{"formula": "LaYCuZn", "sg": "F-43m", "xc": "AM05", "remark": "without LO-TO splitting", "highest-frequency Γ mode without LO–TO splitting [cm^-1]": 147}
{"formula": "CoPtCu10", "sg": "C2/m", "xc": "MACE-MPA-0 (machine-learned potential)", "remark": "without LO-TO splitting", "highest-frequency Γ mode without LO–TO splitting [cm^-1]": 240}
{"formula": "Ag₅In", "sg": "C2/m", "xc": "PET-OMat-S (machine-learned potential)", "remark": "without LO-TO splitting", "highest-frequency Γ mode without LO–TO splitting [cm^-1]": 151}
{"formula": "Hf₂ZrNbN₄", "sg": "P4mm", "xc": "PET-OMat-S (machine-learned potential)", "remark": "without LO-TO splitting", "highest-frequency Γ mode without LO–TO splitting [cm^-1]": 566}
{"formula": "WTiMo₂C₄", "sg": "Pmm2", "xc": "PBEsol", "remark": "without LO-TO splitting", "highest-frequency Γ mode without LO–TO splitting [cm^-1]": 673}
{"formula": "CaMg₂CdO₄", "sg": "Cmmm", "case": "(001) plane strained biaxially by -3%", "xc": "r²SCAN", "remark": "without LO-TO splitting", "highest-frequency Γ mode without LO–TO splitting [cm^-1]": 621}
{"formula": "SrSnS₃", "sg": "R-3c", "xc": "PBEsol", "remark": "without LO-TO splitting", "highest-frequency Γ mode without LO–TO splitting [cm^-1]": 340}
{"formula": "Y2CN2O2", "sg": "P-3m1", "case": "+1.5% biaxial strain in the (0001) plane", "xc": "r²SCAN", "remark": "without LO-TO splitting", "highest-frequency Γ mode without LO–TO splitting [cm^-1]": 2153}
{"formula": "In₄SbP₃", "sg": "Pm-3m", "xc": "PET-OMAD-S (machine-learned potential)", "remark": "without LO-TO splitting", "highest-frequency Γ mode without LO–TO splitting [cm^-1]": 218}
{"formula": "Ga₄AlSb₅", "sg": "I-4m2", "xc": "r²SCAN", "remark": "without LO-TO splitting", "highest-frequency Γ mode without LO–TO splitting [cm^-1]": 334}
{"formula": "InB3P4", "sg": "Cm", "xc": "MACE-MPA-0 (machine-learned potential)", "remark": "without LO-TO splitting", "highest-frequency Γ mode without LO–TO splitting [cm^-1]": 567}
{"formula": "B4P2AsSb", "sg": "Amm2", "case": "at 5 GPa", "xc": "r²SCAN", "remark": "without LO-TO splitting", "highest-frequency Γ mode without LO–TO splitting [cm^-1]": 785}
{"formula": "1T-vanadium disulfide", "xc": "LDA", "remark": "without LO-TO splitting", "highest-frequency Γ mode without LO–TO splitting [cm^-1]": 458, "observed": "highest zone-centre phonon = 390 cm⁻¹ (powder, 5 K, far-infrared absorption in a CsI pellet)"}
{"formula": "ZrNi₂Si₂", "sg": "I4/mmm", "xc": "r²SCAN", "remark": "without LO-TO splitting", "highest-frequency Γ mode without LO–TO splitting [cm^-1]": 492}
{"formula": "CuAlSnSe₄", "sg": "I-4", "xc": "PBEsol", "remark": "without LO-TO splitting", "highest-frequency Γ mode without LO–TO splitting [cm^-1]": 347}
{"formula": "Zr3PdPtNiAl3", "sg": "P-6", "xc": "MACE-MPA-0 (machine-learned potential)", "remark": "without LO-TO splitting", "highest-frequency Γ mode without LO–TO splitting [cm^-1]": 295}
{"formula": "In₄GaAsBi₄", "sg": "Imm2", "xc": "PBEsol", "remark": "without LO-TO splitting", "highest-frequency Γ mode without LO–TO splitting [cm^-1]": 184}
{"formula": "Mo3RhPt2", "sg": "P4/mmm", "xc": "PBEsol", "remark": "without LO-TO splitting", "highest-frequency Γ mode without LO–TO splitting [cm^-1]": 239}
{"formula": "AgAlS2", "sg": "P63/mmc", "xc": "r²SCAN", "remark": "without LO-TO splitting", "highest-frequency Γ mode without LO–TO splitting [cm^-1]": 494}
{"formula": "SiGe", "sg": "P-6m2", "xc": "PBEsol", "remark": "without LO-TO splitting", "highest-frequency Γ mode without LO–TO splitting [cm^-1]": 477, "observed": "Si0.5Ge0.5 (diamond-type random alloy, Fd-3m): highest zone-centre phonon = 490 cm⁻¹ (film, 300 K, Raman scattering)"}
{"formula": "Ir₆Zn₃ZrAl₂", "sg": "Immm", "case": "(100) plane strained biaxially by +1.5%", "xc": "PET-OMat-S (machine-learned potential)", "remark": "without LO-TO splitting", "highest-frequency Γ mode without LO–TO splitting [cm^-1]": 296}
{"formula": "Ta2CrFe", "sg": "Fm-3m", "case": "+2% biaxial strain in the (001) plane", "xc": "HSE06", "remark": "without LO-TO splitting", "highest-frequency Γ mode without LO–TO splitting [cm^-1]": 319}
{"formula": "CuC2N3", "sg": "Cmcm", "xc": "PET-OMAD-S+D3(BJ) (machine-learned potential)", "remark": "without LO-TO splitting", "highest-frequency Γ mode without LO–TO splitting [cm^-1]": 2409, "observed": "highest zone-centre phonon = 2294 cm⁻¹ (powder, Raman and infrared spectroscopy)"}
{"formula": "TaMo₈", "sg": "I4/mmm", "xc": "r²SCAN", "remark": "without LO-TO splitting", "highest-frequency Γ mode without LO–TO splitting [cm^-1]": 279}
{"formula": "CuHg2GaSe4", "sg": "I-42m", "xc": "PET-OMat-S (machine-learned potential)", "remark": "without LO-TO splitting", "highest-frequency Γ mode without LO–TO splitting [cm^-1]": 210}
{"formula": "Cs3AuO", "sg": "Pm-3m", "xc": "PBEsol", "remark": "without LO-TO splitting", "highest-frequency Γ mode without LO–TO splitting [cm^-1]": 98}
{"formula": "La₂AlSn", "sg": "Amm2", "xc": "MACE-MPA-0 (machine-learned potential)", "remark": "without LO-TO splitting", "highest-frequency Γ mode without LO–TO splitting [cm^-1]": 218}
{"formula": "InGa2BP4", "sg": "R3m", "case": "+1% biaxial strain in the (0001) plane, other dimensions held", "xc": "GFN1-xTB (tight binding)", "remark": "without LO-TO splitting", "highest-frequency Γ mode without LO–TO splitting [cm^-1]": 640}
{"formula": "GaAl₃BAs₅", "sg": "R3m", "case": "(0001) plane strained biaxially by -0.75%", "xc": "HSE06", "remark": "without LO-TO splitting", "highest-frequency Γ mode without LO–TO splitting [cm^-1]": 656}
{"formula": "In3Ga4P6As", "sg": "R3m", "case": "+3% biaxial strain in the (0001) plane, other dimensions held", "xc": "PBEsol", "remark": "without LO-TO splitting", "highest-frequency Γ mode without LO–TO splitting [cm^-1]": 354}
{"formula": "K₂SeCl₄", "sg": "I4/mmm", "xc": "r²SCAN", "remark": "without LO-TO splitting", "highest-frequency Γ mode without LO–TO splitting [cm^-1]": 262}
{"formula": "digallium pentatelluride (Ga₂Te₅)", "sg": "I4/m", "xc": "PBEsol", "remark": "without LO-TO splitting", "highest-frequency Γ mode without LO–TO splitting [cm^-1]": 231}